Simulation summary

## BaCaLuAsO6 (P42/mmc), +2% biaxial strain in the (001) plane
DFT-PBE results
lattice constant a: 5.824 Å
lattice constant c: 7.961 Å
density: 6.434 g/cm³
mean distance to the nearest neighbour: 2.104 Å
shortest distance from As to its first shell of neighbours: 1.844 Å
longest distance from As to its first shell of neighbours: 1.909 Å

## Ca2CoSi2O7 (P-421m), no spin
DFT-PBE results
lattice constant a: 7.963 Å
lattice constant c: 4.981 Å
density: 3.231 g/cm³
mean distance to the nearest neighbour: 1.788 Å
lab value: Ca2CoSi2O7 (P-421m): a = 7.844, c = 5.027 Å (297 K, diffraction)

## HfNbO4 (P-4m2), +2% biaxial strain in the (001) plane
DFT-PBE results
lattice constant a: 3.650 Å
lattice constant c: 5.103 Å
density: 8.193 g/cm³
mean distance to the nearest neighbour: 2.072 Å
shortest distance from O to its first shell of neighbours: 2.064 Å
longest distance from O to its first shell of neighbours: 2.081 Å

## SrNi3Ge2 (P63/mmc, #194)
DFT-PBE results
lattice constant a: 4.056 Å
lattice constant c: 14.22 Å

## MnTe (P63/mmc, #194), +2.4% biaxial strain in the (0001) plane
DFT-PBEsol results
lattice constant a: 4.073 Å
lattice constant c: 12.65 Å
density: 6.669 g/cm³
mean distance to the nearest neighbour: 2.819 Å
shortest distance from Te to its first shell of neighbours: 2.804 Å
longest distance from Te to its first shell of neighbours: 2.865 Å
lab value: unstrained MnTe (hexagonal, P63/mmc): density 6 g/cm³ (298 K)

## NaSn2As2 (R-3m, #166)
DFT-PBEsol results
lattice constant a: 4.004 Å
lattice constant c: 27.52 Å
density: 5.351 g/cm³
mean distance to the nearest neighbour: 2.764 Å
shortest distance from As to its first shell of neighbours: 2.686 Å
longest distance from As to its first shell of neighbours: 2.686 Å
lab value: a = 4, c = 27.562 Å (rhombohedral layered Zintl phase, hexagonal setting, powder XRD)

## ordered WSe1.5Te0.5, nanosheet
DFT-PBEsol results
lattice constant a: 3.324 Å
lattice constant b: 5.745 Å
mean distance to the nearest neighbour: 2.553 Å
height between the outermost atoms: 3.555 Å
shortest distance from W to its first shell of neighbours: 2.519 Å
longest distance from W to its first shell of neighbours: 2.701 Å

## V3Co2NiSi3 (P3m1, #156)
DFT-PBE results
lattice constant a: 3.826 Å
lattice constant c: 9.641 Å
density: 5.620 g/cm³
mean distance to the nearest neighbour: 2.336 Å
shortest distance from Ni to its first shell of neighbours: 2.338 Å
longest distance from Ni to its first shell of neighbours: 2.578 Å

## MoP (P-6m2)
DFT-PBEsol results
lattice constant a: 3.206 Å
lattice constant c: 3.170 Å
density: 7.470 g/cm³
mean distance to the nearest neighbour: 2.437 Å
shortest distance from Mo to another atom: 2.437 Å
lab value: a = 3.23, c = 3.2 Å (WC type), density 7.271 g/cm³ (X-ray)

## CdHgBr2I2 (P-4m2, #115)
PBE+D3(BJ) results
lattice constant a: 4.315 Å
lattice constant c: 11.83 Å
density: 5.480 g/cm³
mean distance to the nearest neighbour: 2.742 Å
shortest distance from Cd to its first shell of neighbours: 2.804 Å
longest distance from Cd to its first shell of neighbours: 2.804 Å

## Ca3Hg2 (P4/mbm), +0.75% biaxial strain in the (110) plane
DFT-PBE results
lattice constant a: 8.547 Å
lattice constant c: 4.263 Å
density: 5.561 g/cm³
mean distance to the nearest neighbour: 3.257 Å
shortest distance from Hg to its first shell of neighbours: 3.233 Å
longest distance from Hg to its first shell of neighbours: 3.410 Å
lab value: unstrained Ca3Hg2 (U3Si2 type, P4/mbm): a = 8.476, c = 4.197 Å

## ZnIn2PbO6 (P-6m2)
DFT-PBE results
lattice constant a: 3.657 Å
lattice constant c: 11.86 Å
density: 7.232 g/cm³
mean distance to the nearest neighbour: 2.097 Å

## Ag2PdCoF7 (Imma, #74)
PBE+U results
lattice constant a: 8.063 Å
lattice constant b: 10.32 Å
lattice constant c: 7.632 Å

## ordered Hf0.5Zr0.5O2 (P-4m2, #115), -0.5% uniaxial strain along [001]
DFT-PBE results
lattice constant a: 3.610 Å
lattice constant c: 5.220 Å
density: 8.146 g/cm³
mean distance to the nearest neighbour: 2.079 Å
shortest distance from Zr to its first shell of neighbours: 2.079 Å
longest distance from Zr to its first shell of neighbours: 2.079 Å

## Hg2P3Cl (C2/c, #15), -0.8% uniaxial strain along [100]
DFT-PBEsol results
lattice constant a: 7.795 Å
lattice constant b: 8.862 Å
lattice constant c: 7.598 Å
density: 6.781 g/cm³
mean distance to the nearest neighbour: 2.409 Å
shortest distance from Hg to its first shell of neighbours: 2.454 Å
lab value: Hg2P3Cl (C2/c): a = 7.834, b = 8.844 Å (crystal structure refinement, on the paper's own axes)

## SnSi2O6 (C222, #21)
DFT-PBEsol results
lattice constant a: 5.240 Å
lattice constant b: 9.543 Å
lattice constant c: 5.884 Å
density: 3.058 g/cm³
mean distance to the nearest neighbour: 1.661 Å